Formula & Symmetry & System & Method & Computed E$_{gap}$ [eV] & measured \\
\hline
Ag$_{5}$IO$_{6}$ & No. 167 & r2SCAN-optimized structure & PBEsol with ACBN0's U's & 0.50 & band gap 1.4 eV (optical) \\